[r2SCAN, of the electrons alone, at long wavelengths] monoclinic MgLi2GeO4 in No. 12: refractive index (RI) = 1.826, optical anisotropy Δn = 0.053
[DFT (LDA)] tetragonal AlS4 in No. 141: TD-DFT optical penetration depth δp at λ = 30.4 nm = 377.2 nm, TD-DFT optical penetration depth δp at λ = 58.4 nm = 18.4 nm, TDDFT reflectance at 30.4 nm = 0.21 %, TDDFT reflectance at 58.4 nm = 8.8 %, absorption length ratio L_abs(30.4 nm)/L_abs(58.4 nm) = 20.5
[DFT (r2SCAN)] rhombohedral GaKS2 in No. 166 (remark: without LO-TO splitting): highest phonon wavenumber at q = 0 (without LO–TO splitting) = 319 cm^-1
[DFT (r2SCAN)] monoclinic SnRuCe in No. 12: net magnetization = 0.00 μ_B/atom [experiment: saturation moment per atom 0.2367 μB (monoclinic CeCoAl-type 3c superstructure, single crystal, along c, 1.8 K, vibrating sample magnetometry)]
[DFT (r2SCAN)] anti-rutile Ti2N: bulk resistivity at room temperature = 23.1 uOhm cm
[G₀W₀@r2SCAN] trigonal ZnYPS in No. 156: minimum direct gap from r²SCAN-based G₀W₀ = 2.89 eV, difference between the direct and fundamental band gaps (G0W0 from r2SCAN) = 0.91 eV
[r2SCAN+rVV10 with independent particles and r2SCAN+rVV10's gap] orthorhombic CdLuCsTe2Se in No. 63: ion-clamped dielectric constant within the independent-particle approximation (IPA) = 6.57, polarization anisotropy of the absorption onset = 0.58 eV
[DFT (r2SCAN)] LiPt2Zn in I4/mmm: phonon-limited resistivity at 300 K along the most conductive direction (r2SCAN) = 3.95 uOhm cm, ratio of the largest to the smallest principal resistivity calculated with r2SCAN = 1.34, phonon-limited resistivity at 77 K from the Ziman formula (r2SCAN) = 0.82 uOhm cm, r2SCAN relative temperature coefficient of the electron-phonon resistivity, d(ln ρ)/dT, at 300 K = 0.36 % per K, electron mean free time in the Drude model at 300 K = 20.3 fs, ħω_p (r²SCAN) = 7.47 eV
[r2SCAN, of the electrons alone, at long wavelengths] trigonal Li2HF in No. 156: refractive index (RI) = 1.529, optical anisotropy Δn = 0.033
[r2SCAN+rVV10] monoclinic BeCaB2O5 in No. 5: net magnetization = 0.00 μ_B/atom
[DFT (r2SCAN)] orthorhombic Pd3Sr2P3 in No. 71: volume = 19.1 Å^3/atom [experiment: Pd3Sr2P3 (Pmmm): volume 18.92 Å³/atom (diffraction)]
[r2SCAN+rVV10] monoclinic PHF2 in No. 11: volume = 14.5 Å^3/atom
[r2SCAN+rVV10] ZrICl in P2/m: optical transmission window width above the lowest-energy plasmon = 0.00 eV, width of the hyperbolic energy window = 1.63 eV, C* (CIE L*C*h) = 28, L* = 68, a* = 5, b* (yellowness/blueness) = 27
[r2SCAN+D4] monoclinic HgCN2 in No. 14 (remark: without LO-TO splitting): highest phonon wavenumber at q = 0 (without LO–TO splitting) = 2113 cm^-1
[DFT (r2SCAN)] cubic IrCr6Si in No. 200: D_calc = 8.52 g cm⁻³, decomposition energy (negative if stable) = 160 meV per atom, E_coh = 4.17 eV/atom, N(EF) = 0.59 per eV per atom
[r2SCAN+rVV10] hexagonal AgNd3SiS7 in No. 173 (remark: 4f moments left out): net magnetization = 0.00 μ_B/atom
[Boltzmann equation in PET-MAD, on a structure that the potential relaxed and DFT didn't] rhombohedral Be2Sc2C2O in No. 166, temperature: 300: directionally averaged lattice contribution to the thermal conductivity at 300 K (MLFF + BTE) = 22.74 W/m·K, lattice thermal conductivity (LTC) along the highest-LTC direction, MLFF-based BTE, 300 K = 25.73 W/m·K, lattice thermal conductivity along the least conductive direction at 300 K (BTE, machine-learned potential) = 16.77 W/m·K, ratio of κL along the most conductive direction to that along the least conductive at 300 K (Boltzmann transport, ML interatomic potential) = 1.53, mean phonon thermal conductivity κph at 300 K for isotopically pure material (Boltzmann transport, machine-learned force field) = 22.78 W/m·K, mean relative phonon linewidth at 300 K (BTE, machine-learning potential) = 0.8 %
[hybrid DFT (HSE06)] orthorhombic Ti2Li2O5 in No. 37: calculated energy band gap = 5.63 eV
[DFT (PBEsol)] hexagonal AlZn3CuCa in No. 187: calculated energy band gap = 0.00 eV
[r2SCAN, from the optical spectrum] Rb4Au3 in I-43d: intraband plasma frequency = 1.80 eV
[DFT (r2SCAN)] tetragonal AuKS2 in No. 127: total (electronic + ionic) dielectric constant = 8.9
[DFT (r2SCAN)] trigonal Al2CaSi2 in No. 164: volume = 21.1 Å^3/atom [experiment: volume 21.11 Å³/atom (diffraction)]
[r2SCAN with spin-orbit coupling] Rb3HfSbS2 in Cm: r²SCAN band gap including spin–orbit coupling = 0.43 eV
[PBEsol, for the best-conducting or the mean polarisation] tetragonal ordered Mg0.5Zn0.5PtSn in No. 115, wavelength: 633, thickness: 10: first plasmon energy Ep (best-conducting or mean polarisation) = 14.42 eV